| crystal | symmetry | case | functional | result | experiment |
|---|---|---|---|---|---|
| La5Bi3I | P63/mcm | - | DFT-PBE | formation energy -0.99 eV per atom | - |
| UAu2Si2 | I4/mmm | - | DFT-r2SCAN | formation energy -0.40 eV per atom | - |
| TmCu4In | F-43m | - | DFT-PBE | formation energy -0.29 eV per atom | - |
| ZnPdF6 | R-3 | - | DFT-r2SCAN | mean atomic volume 12.1 A^3/atom | volume 12.10 Å³/atom (diffraction) |
| LiSrBi | P63/mmc | - | the RPA on formation and cohesion (on PBEsol's orbitals) | E_f (RPA) -0.96 eV per atom; RPA atomization energy per atom 2.79 eV per atom | - |
| IrSn2 | Fm-3m | non-spin-polarized | DFT-r2SCAN | G-modulus 34 GPa; Young's modulus of elasticity 95 GPa | - |
| Sr3MoO6 | P21/c | - | DFT-r2SCAN | calculated electronic band gap 2.70 eV | - |
| CdNiF6 | R-3 | - | DFT-HSE06 | calculated minimum direct band gap 4.21 eV | - |